CaMg3H4N4 (P2); r²SCAN; volume: 11 Å³/atom
GeO2 (germanium dioxide) (P2_1/c); DFT-LDA; volume: 14 Å³/atom; vs measured: GeO2 (P42/mnm): volume = 9.26 Å³/atom (diffraction)
LuGa4AlP6 (P3m1); r²SCAN+SOC; hole mass (harmonic mean over directions): 0.369 m_e
CuF3 (copper(III) fluoride) (C2/m), -0.8% biaxial strain in the (001) plane; PET-OMat-S+D3(BJ) (machine-learned potential); energy relative to the unstrained cell: 0.653 meV/atom; mean in-plane stress, positive in tension: -1.038 GPa